Simulation summary

Within r2SCAN+rVV10, Cs2 F6 Hg1 Pb1 (space group Fm$\bar{3}$m) is found to have a V/N of 20.4 A^3/atom.
KAuI$_{2}$ (potassium diiodoaurate) (space group I$\bar{4}$2m) was studied in r2SCAN+rVV10, where its V/N equals 37.9 A^3/atom.
In experiments on PbZrO3 (Pbam), the volume is 14.25 Å³/atom (300 K, diffraction). PbZrO3 (space group R3c) was studied in vdW-DF-cx, where its V/N equals 14.2 A^3/atom.
CoF4 (space group Cccm) was studied in r2SCAN+U, where its V/N equals 14.1 A^3/atom.
When TiOCl (Pmmn) is measured, the volume is 17.14 Å³/atom (diffraction). FeOCl-type titanium(III) oxychloride was studied in DFT-PBE, where its V/N equals 18.8 A^3/atom.
As measured, Fe3Pd (Pm-3m) has a volume of 13.91 Å³/atom (diffraction). Within DFT (r2SCAN), Fe3Pd (space group Fm-3m) is found to have a V/N of 12.9 A^3/atom.
Within DFT (r2SCAN), Hg1 In3 Na2 (space group P3m1) is found to have a V/N of 25.7 A^3/atom.
Within DFT (r2SCAN), Al2 B1 Ga1 O6 (space group Pmn2$_{1}$) is found to have a V/N of 8.7 A^3/atom.